Task: estimate the r2SCAN meta-GGA result for CsOsF6 (cesium hexafluoroosmate(V)) (R-3) ([1-100] axis strained by +3%, remaining dimensions unchanged).
Answer: net moment 0.38 μB/atom

Task: estimate the r2SCAN+D3(BJ) result for Ca2AlC4 (I4/mmm).
Answer: volume 14.0 Å³/atom

Q: What does GGA-PBEsol give for In2GaBP3Sb (Amm2)?
A: The volume is 22.0 Å³/atom.

Task: estimate the r2SCAN meta-GGA result for HfO2 (hafnia) (Pbca) (remark: without LO-TO splitting).
Answer: top optical phonon 798 cm-1
Experiment gives HfO2 (P21/c) a highest zone-centre phonon of 773 cm⁻¹ (Raman scattering).

Task: estimate the r2SCAN meta-GGA result for Nb4GaSi (I422) (at the lattice parameters of Zr4GaSi) (remark: without LO-TO splitting).
Answer: top optical phonon 283 cm-1

Q: What does vdW-DF3-opt1 give for NiAs-type TiAs (P63/mmc) (at 6 GPa)?
A: The volume is 16.6 Å³/atom.

Q: What does GGA-PBEsol give for Ca2Ga2In (Immm)?
A: The density of states within about 0.2 eV of the Fermi level is 0.632 states/eV per atom, the shear modulus (Hill average) is 27.15 GPa, the Young's modulus (Hill average) is 67.94 GPa, the Drude plasma energy (mean over directions) is 5.221 eV, the resistivity times mean free path, ρλ (mean over directions) is 13.71 10⁻¹⁶ Ω m² and the Poisson's ratio (Hill average) is 0.251.

Q: What does WC give for ordered Zn0.5Hg0.5O (C2/c) (biaxial ε_∥ = -3%, (001) plane)?
A: The calculated smallest direct gap is 0.865 eV.

Task: estimate the mBJ result for K2Li2PtO4 (C2/m) (remark: doubtful).
Answer: hole mass (harmonic mean over directions) 3.464 m_e

Q: What does r2SCAN meta-GGA give for CaNiLiGa (R3m)?
A: The density is 3.892 g/cm³, the mean distance to the nearest neighbour is 2.577 Å, the lattice constant a is 4.209 Å, the lattice constant c is 14.63 Å and the mean distance from the Ca site to its 11 nearest neighbours is 3.105 Å.

Q: What does LDA+U give for SrMgTi2O6 (Fm-3m)?
A: The bulk modulus is 201 GPa.

Q: What does r2SCAN meta-GGA give for PtCdAg2 (P4mm) (remark: doubtful)?
A: The phonon-limited resistivity at 300 K is 3.9 μΩ cm.